PET-OMat-S (machine-learned potential) predicts that ordered PbZr0.5Ti0.5O3 (space group I4/m) ((001)-plane biaxial strain: +0.8%) has an elastic strain energy of 1.368 meV atom⁻¹ and a mean in-plane stress σ∥ (positive = tensile) of 2.020 GPa.
SCAN predicts that Ti2HfPb3O9 (space group Cmmm) (remark: doubtful: it includes the strain energy of another functional's geometry) has a formation energy per atom of -2.7 eV atom⁻¹.
PBEsol gives PtLa2O4 (space group Fmmm) (at the lattice parameters of La2NiO4) a computed electronic band gap of 0.0 eV.
PBEsol gives SnSi2CGe2 (space group I-4m2) ((001)-plane biaxial strain: -0.8%) (remark: doubtful) an average DOS within approximately ±0.2 eV of the Fermi level of 0.315 states/eV per atom and an elastic strain energy of 0.587 meV atom⁻¹.
Buckingham (force field) predicts that brookite (titania) ((001)-plane biaxial strain: -0.5%) has an atomic volume of 11 Å³/atom. Experimentally, unstrained TiO2 (Pbca) has a volume of 10.72 Å³/atom (diffraction).
PBE+D3(BJ) gives ordered WS1.75Te0.25 (space group Cm) (uniaxial [100] strain of -0.8%) a me* of 0.53 m₀.
PBEsol predicts that GaCuK2F6 (space group Fm-3m) (external pressure of 3 GPa) (remark: doubtful) has a mean nearest-neighbor separation of 2.116 Å.
BLYP predicts that ordered PbSe0.5Te0.5 (space group P4/mmm) (uniaxial [110] strain of +1.5%) has a computed direct band gap of 0.353 eV. Measurements on unstrained PbSe0.5Te0.5 (alloy, Fm-3m) find a band gap of 0.3 eV (300 K, optical gap).
PBEsol predicts that HgPd (space group P213) has a computed electronic band gap of 0.0 eV.
PBEsol predicts that RbSrFe4As4 (space group C2/m) has a formation energy per atom of -0.4 eV atom⁻¹.
r2SCAN gives AlTi6SiC4 (space group P-6m2) ((0001)-plane biaxial strain: +1%) a unit-cell edge length a of 3.099 Å, a c lattice constant of 18.05 Å, a crystallographic density Dx of 4.317 g/cc, a mean nearest-neighbor separation of 2.225 Å, a shortest Si nearest-neighbour distance of 2.704 Å and a longest Si bond length in the first coordination shell of 2.704 Å. Experimentally, unstrained Ti3Si0.5Al0.5C2 (alloy, P63/mmc) has a density of 4.35 g/cm³ (polycrystal, 298 K).
PBEsol predicts that spinel magnesium chromite (at the lattice parameters of MgTi2O4) has a net spin moment of 0.9 μB per atom.
PBE predicts that Nb3Zr2CN4 (space group Immm) ((001)-plane biaxial strain: -2%) has a longest Zr bond length in the first coordination shell of 2.266 Å and a perpendicular strain ε⊥ along the (001) normal of 2.134 %.
MACE-MPA-0 (machine-learned potential) predicts that MgB2 (space group P6/mmm) (on the lattice of HoB2) has a bulk modulus B0 of 73 GPa. Experiment gives unstrained MgB2 (hexagonal MgB2 (AlB2 type), P6/mmm) a bulk modulus of 155 GPa (powder, 300 K, synchrotron x-ray diffraction in diamond anvil cell).
revTPSS gives ordered HfGe0.5Si0.5O4 (space group Imm2) a formation energy per atom of -2.7 eV atom⁻¹.
PET-OMAD-S (machine-learned potential) predicts that SnGe3 (space group P-3m1) (+4.5% biaxial strain in the (0001) plane) has an elastic strain energy of 33.06 meV atom⁻¹ and a mean in-plane stress σ∥ (positive = tensile) of 4.290 GPa.
r2SCAN predicts that Ba2Sc2NiO6 (space group I4mm) has a largest single-site spin moment (m_max) of 1.650 μB.
GFN1-xTB (tight binding) gives ordered In0.75Ga0.25P0.25As0.75 (space group R3m) (uniaxial [11-20] strain of -1.5%) an atomic volume of 26 Å³/atom.
PBEsol predicts that PbZr3O4F6 (space group Fm-3m) (-1.5% biaxial strain in the (001) plane) has a computed electronic band gap of 2.7 eV.
PBE predicts that B3Al3As3Bi2Sb (space group Cm) has a mean distance d_avg of the 4 nearest atoms from the B site of 2.334 Å.
PBEsol gives Ta2ScYO8 (space group P2) ((001)-plane biaxial strain: +0.8%) a unit-cell edge length a of 5.001 Å, a b-axis lattice constant of 5.696 Å, a c lattice constant of 5.146 Å, a crystallographic density Dx of 7.077 g/cc, a mean nearest-neighbor separation of 1.968 Å and a shortest Ta nearest-neighbour distance of 1.894 Å.
PBEsol gives SrHfSb2S2 (space group P4mm) (remark: doubtful: it includes the strain energy of another functional's geometry) a formation energy per atom of -1.0 eV atom⁻¹.
PET-OMat-S (machine-learned potential) gives LaPt3 (space group Pm-3m) an atomic volume of 19 Å³/atom. Experiment gives it a volume of 16.91 Å³/atom (diffraction).
PBEsol gives rock-salt cesium fluoride ((001)-plane biaxial strain: +3%) a static dielectric constant of 13. Experimentally, unstrained CsF (Fm-3m) has a static permittivity of 8.08 (293 K).